According to vdW-DF-cx, C14 TiCr2 (space group P63/mmc) has an energy of formation of -0.09 eV/atom.

According to BEEF-vdW, Li3N (space group P6/mmm, No. 191) has an energy of formation of -0.39 eV/atom. Experiment gives Li3N (P6/mmm) a formation enthalpy of -164 kJ/mol.

According to RPBE, hexagonal Fe2P has an energy of formation of -0.41 eV/atom. Measurements on Fe2P (P-62m) find a formation enthalpy of -160.3 kJ/mol (298 K, relative to white phosphorus).

At the rVV10 level, monoclinic CaSi2O5 shows an energy of formation of -2.99 eV/atom. As measured, CaSi2O5 (P-1) has a formation enthalpy of -2483 kJ/mol (by high-temperature oxide melt calorimetry).

At the vdW-DF-cx level, gillespite I (BaFeSi4O10) shows an energy of formation of -2.67 eV/atom.

According to rVV10, Pd2ZrSn (space group Fm-3m, No. 225) has an energy of formation of -0.68 eV/atom.

According to HSE06 hybrid DFT, LaAu (space group Pnma, No. 62) has an energy of formation of -0.84 eV/atom.

According to optB88-vdW, PrAs (space group Fm-3m) has an energy of formation of -1.58 eV/atom. Experimentally, it has a formation enthalpy of -73.4 kcal/mol (NaCl structure).

At the MS2 level, Tl2O3 (space group Ia-3) shows an energy of formation of -0.68 eV/atom. Measurements on it find a formation enthalpy of -390.6 kJ/mol (298 K).

According to B3LYP, Nb2AlC MAX phase (space group P63/mmc, No. 194) has an energy of formation of -0.61 eV/atom.

According to HSE06 hybrid DFT, La3Ni (space group Pnma, No. 62) has an energy of formation of -0.18 eV/atom. When it is measured, the formation enthalpy is -52.1 kJ/mol, or -0.135 eV/atom.

At the r2SCAN+D4 level, zinc-blende InAs (space group F-43m) shows an energy of formation of -0.38 eV/atom. Measurements on it find a formation enthalpy of -58.6 kJ/mol (298 K).

According to HSE06, corrected for spin-orbit coupling, CsCu2I3 (space group Cmcm) has an energy of formation of -0.82 eV/atom.

According to DFT (PBEsol), chalcopyrite CdGeP2 (space group I-42d, No. 122) has an energy of formation of -0.10 eV/atom. In the lab, it shows a formation enthalpy of -97.2 kJ/mol.

At the MACE-MPA-0 (a learned potential that was trained on PBE), at its own relaxed structure and not DFT's level, CaC2-type LuC2 shows an energy of formation of -0.18 eV/atom. When it is measured, the formation enthalpy is -117 kJ/mol (298 K).

At the BEEF-vdW, with its ensemble's spread level, GdRu2 (space group P63/mmc) shows an energy of formation of -0.26 eV/atom. As measured, it has a formation enthalpy of -65.1 kJ/mol (powder, direct synthesis calorimetry).

According to vdW-DF2, zabuyelite (Li2CO3) (space group C2/c) has an energy of formation of -2.11 eV/atom. Experiment gives Li2CO3 (C2/c) a formation enthalpy of -1215.9 kJ/mol (298 K).

At the DFT (PBEsol) level, Pb4Ga4GeS12 (space group P-421c, No. 114) shows an energy of formation of -0.60 eV/atom.

According to revTPSS, wurtzite MgTe has an energy of formation of -0.91 eV/atom. When MgTe (P63mc) is measured, the formation enthalpy is -208 kJ/mol (wurtzite (B4), 298 K).

At the r2SCAN, corrected for spin-orbit coupling level, sylvanite (AgAuTe4) shows an energy of formation of -0.09 eV/atom.

At the rVV10 level, CaZnOS (space group P63mc, No. 186) shows an energy of formation of -2.01 eV/atom.

At the vdW-DF-cx level, K2CuNbS4 (space group Fddd, No. 70) shows an energy of formation of -1.09 eV/atom.

At the PBE+D3 level, BaMn2P2 (space group I4/mmm) shows an energy of formation of -0.85 eV/atom.

At the PBE0 level, α-InCl (space group P213, No. 198) shows an energy of formation of -0.89 eV/atom. As measured, InCl (P213) has a formation enthalpy of -186.2 kJ/mol (cubic, 298 K).

At the HSE06+D3 level, AgTe (space group Pnma, No. 62) shows an energy of formation of -0.09 eV/atom.

According to DFT (PBEsol), TiOBr (space group Pmmn) has an energy of formation of -2.20 eV/atom.

At the PBE+D3 level, orthorhombic PbHfO3 (space group Pbam, No. 55) shows an energy of formation of -2.57 eV/atom.

At the B3LYP level, Cu3N (space group Pm-3m) shows an energy of formation of 0.13 eV/atom. Experiment gives it a formation enthalpy of 75 kJ/mol, or 0.194 eV/atom (298 K).

According to HSE06 hybrid DFT, CaMg2Bi2 (space group P-3m1, No. 164) has an energy of formation of -0.67 eV/atom.

According to vdW-DF2, LiTi2O4 spinel has an energy of formation of -3.17 eV/atom.

According to r2SCANh, NaBH4 (space group P42/nmc) has an energy of formation of -0.39 eV/atom. As measured, NaBH4 (Fm-3m) has a formation enthalpy of -191 kJ/mol, or -0.33 eV/atom.

According to rVV10, CrSi (space group P213) has an energy of formation of -0.18 eV/atom. When it is measured, the formation enthalpy is -15 kcal/mol, or -0.325 eV/atom (298 K).